When a film with its surfaces parallel to the (010) planes of InPb (~10 Å slab cut parallel to the {110} planes of the cubic parent structure) is calculated with GGA-PBEsol, the work function is 3.91 eV.
We ran DFT-LDA on a (010)-oriented VMnB<sub>2</sub> surface (Amm2) (film 4.5 angstroms in thickness) (remark: doubtful) and found that its work function is 4.62 eV.
We ran RPBE on the (11-20) surface of Cu2AsBr (P3m1) (8.9 Å film) and found that its work function is 4.48 eV.
When the (001) surface of W (Pm-3n) (5.7 Å film) is calculated with GGA-PBE, the work function is 3.77 eV. Measurements on W (Im-3m) find a work function of 4.5 eV (single crystal, (001) face, photoemission).
When an ultrathin sheet of HfZrS<sub>2</sub>Te<sub>2</sub> (Pm) (2-layer stack) is calculated with optB88-vdW (remark: doubtful), the work function is 5.09 eV.
When the (10-10) surface of ScInN2 (R-3m) (4.7 Å film) is calculated with GGA-PBEsol, the work function is 3.72 eV.
When the (10-10) surface of HfTa2C3 (P-3m1) (8.3 Å film) is calculated with GGA-PBE, the work function is 4.48 eV.
When a film with its surfaces parallel to the (100) planes of InSb (with a thickness of about 12 Å) is calculated with RPBE, the work function is 4.02 eV.
We ran PBE+D2 on a (001) film of MgFe2O3 (about 13 Å thick) and found that its work function is 3.18 eV.
When a (010)-oriented NbW<sub>2</sub>Mo<sub>3</sub> surface (Cmm2) (film 6.8 angstroms in thickness) is calculated with r2SCAN meta-GGA, the work function is 4.78 eV.
When a (101)-oriented CuO surface (P4<sub>2</sub>/mmc) (film 5.1 angstroms in thickness) is calculated with WC, the work function is 5.86 eV. When CuO (C2/c) is measured, the work function is 5.34 eV (photoelectric threshold of semiconductor, surface possibly not fully clean).
When a (010)-oriented W<sub>5</sub>Mo surface (Cmmm) (film 4.5 angstroms in thickness) is calculated with r2SCAN meta-GGA, the work function is 4.64 eV.
We ran GGA-PBE on a (001)-oriented alpha-Sr<sub>2</sub>CrO<sub>4</sub> surface (film 18.8 angstroms in thickness) and found that its work function is 2.17 eV.
When a (100)-oriented PdNiGe<sub>2</sub> surface (Pmn2<sub>1</sub>) (film 7.1 angstroms in thickness) is calculated with GGA-PBE, the work function is 4.49 eV.
We ran GGA-PBEsol on the (111) surface of Ag (Fm-3m) (16.4 Å film) and found that its work function is 4.52 eV. When the (111) surface of Ag (Fm-3m) is measured, the work function is 4.6 eV (single crystal, (111) face, UPS secondary electron cutoff).
When a (010)-oriented Ti<sub>3</sub>NbCN<sub>3</sub> surface (Cm) (film 7.5 angstroms in thickness) is calculated with r2SCAN meta-GGA, the work function is 3.23 eV.
When a (001)-oriented IrCoSi<sub>2</sub> surface (P2<sub>1</sub>) (film 4.6 angstroms in thickness) is calculated with DFT-LDA, the work function is 4.89 eV.
When a (100)-oriented RhNiAs surface (P4/nmm) (film 8.9 angstroms in thickness) is calculated with GGA-PBEsol, the work function is 4.96 eV.
When a neutral Ta monovacancy in a sheet of TaS<sub>2</sub> (supercell size: 36 atoms) is calculated with r2SCAN meta-GGA, the work function is 5.32 eV.
We ran GGA-PBEsol on an ultrathin sheet of 4H-NbSe<sub>2</sub> (2-layer stack) and found that its work function is 5.63 eV. Measurements on NbSe2 (P63/mmc) find a work function of 5.9 eV.
When a (10-10)-oriented InSn surface (P6<sub>3</sub>/mmc) (film 12.0 angstroms in thickness) is calculated with revPBE, the work function is 3.83 eV.
When a (110)-oriented NbW<sub>2</sub>CrP<sub>2</sub> surface (P4mm) (film 9.0 angstroms in thickness) is calculated with r2SCAN meta-GGA (remark: doubtful), the work function is 4.72 eV.
We ran WC on a (10-10)-oriented NiAs-type CrSb surface (film 10.3 angstroms in thickness) and found that its work function is 4.78 eV.
We ran GGA-PBE on an isolated sheet of NbSe₂Te₂W and found that its work function is 4.92 eV.
We ran GGA-PBE on the (11-20) surface of LiAuSn (P63/mmc) (4.7 Å film) and found that its work function is 4.08 eV.
We ran GGA-PBE on a (10-10)-oriented Mo<sub>3</sub>CrN<sub>4</sub> surface (P-3m1) (film 12.3 angstroms in thickness) (remark: doubtful) and found that its work function is 4.77 eV.
When a (001)-oriented HfTa<sub>2</sub>Si<sub>6</sub> surface (C222) (film 6.6 angstroms in thickness) is calculated with GGA-PBEsol, the work function is 4.18 eV.
We ran PBE+D3(BJ) on a (010)-oriented Cu<sub>2</sub>Al<sub>5</sub> surface (P-1) (film 11.3 angstroms in thickness) and found that its work function is 4.25 eV.
When a film with its surfaces parallel to the (0001) planes of Fe<sub>3</sub>Sn (ca. 8 Å thick, outermost tin exchanged for gallium) is calculated with GGA-PBE, the work function is 4.64 eV.
When a (11-20)-oriented RuCoSi<sub>2</sub>Sb<sub>2</sub> surface (R3m) (film 6.2 angstroms in thickness) is calculated with GGA-PBEsol, the work function is 4.67 eV.
We ran GGA-PBE on a (001)-oriented orthorhombic NiGe surface (film 8.6 angstroms in thickness) and found that its work function is 4.46 eV.
We ran optB88-vdW on an ultrathin sheet of TaWMoS<sub>6</sub> and found that its work function is 5.86 eV.